We ran PBE0@PBE on GeSi3O8 (C2/m) and found that its calculated bandgap energy is 6.3 eV. We ran B3LYP on Mg2CdHg2Te5 (I-4m2) and found that its calculated bandgap energy is 1.6 eV. We ran DFT (PBE) on Li2La2Hf3Se10 (#139) (at 4 GPa) (remark: doubtful: so small a gap may close between the k-points) and found that its calculated bandgap energy is 0.0 eV. When Rb3Bi (#225) (at 2 GPa) is calculated with DFT (PBEsol), the calculated bandgap energy is 0.4 eV. When ordered Sn0.5Ge0.5N (#122) (at 4 GPa) is calculated with DFT (PBEsol), the calculated bandgap energy is 0.0 eV. We ran DFT-LDA on Li2SbVO6 (#148) (on the lattice of Li2SbNbO6) and found that its calculated bandgap energy is 1.6 eV. When a freestanding sheet of Hf2ZrS4Se2 is calculated with GLLB-SC, the calculated bandgap energy is 1.9 eV. As measured, Nb2O5 (amorphous) has a band gap of 3.4 eV. When Nb2O5 (Pmmn) is calculated with HSE06@PBE, the calculated bandgap energy is 4.1 eV. Measurements on unstrained RbH (Fm-3m) find a band gap of 4.91 eV (powder, optical transmission). We ran hybrid DFT (HSE06) on rock-salt rubidium hydride (-3% biaxial strain in the (001) plane) and found that its calculated bandgap energy is 3.9 eV. When strontium zirconium oxide (#160) is calculated with DFT (PBEsol), the calculated bandgap energy is 3.5 eV. When IrCoNi2Si4 (#6) (+2.4% biaxial strain in the (001) plane, other dimensions held) is calculated with DFT (PBE), the calculated bandgap energy is 0.0 eV. When In0.25Ga0.75N (alloy, wurtzite, P63mc) is measured, the band gap is 2.71 eV (film, spectroscopic ellipsometry). We ran DFT (PBE) on ordered In0.25Ga0.75N (#8) (-3% biaxial strain in the (100) plane) and found that its calculated bandgap energy is 0.8 eV. We ran PBEsol+D3(BJ) on Al3AsP2 (#156) and found that its calculated bandgap energy is 1.2 eV. When LiBeAs (#129) (+0.75% biaxial strain in the (110) plane) is calculated with GW (G0W0 from PBE), the calculated bandgap energy is 1.8 eV. We ran DFT (PBEsol) on CoAl4 (I4/mmm) and found that its calculated bandgap energy is 0.0 eV. When In8AsPSb6 (#44) (+1.5% uniaxial strain along [100], other dimensions held) is calculated with DFT-LDA (remark: doubtful: the gap is so narrow that the bands may be crossed or inverted), the calculated bandgap energy is 0.0 eV. In the lab, GaAlO3 (alloy, R-3c) shows a band gap of 6.45 eV (film, XPS energy-loss onset). When GaAlO3 (#148) (at 4.5 GPa) is calculated with DFT (r2SCAN), the calculated bandgap energy is 5.1 eV. When TaPtSe2Te2 (#156) is calculated with DFT-LDA, the calculated bandgap energy is 0.0 eV. We ran PBE0 on InGaAlN3 (#9) (+1.6% uniaxial strain along [010]) and found that its calculated bandgap energy is 3.3 eV. As measured, ZrSiO4 (I41/amd) has a band gap of 7.1 eV (estimate from synchrotron-excited luminescence spectra). We ran DFT (PBEsol) on ZrSiO4 (F-43m) and found that its calculated bandgap energy is 5.0 eV. We ran hybrid DFT (HSE06) on BiSb7Te12 (R3m) (-1% biaxial strain in the (0001) plane) and found that its calculated bandgap energy is 0.2 eV. When Al7PAs6 (#146) is calculated with r2SCAN+D3(BJ), the calculated bandgap energy is 1.8 eV. When Ga5Al3Se8 (P3m1) is calculated with PBE0@PBE, the calculated bandgap energy is 2.2 eV. We ran SCAN on TaIrAl2 (#119) and found that its calculated bandgap energy is 0.0 eV.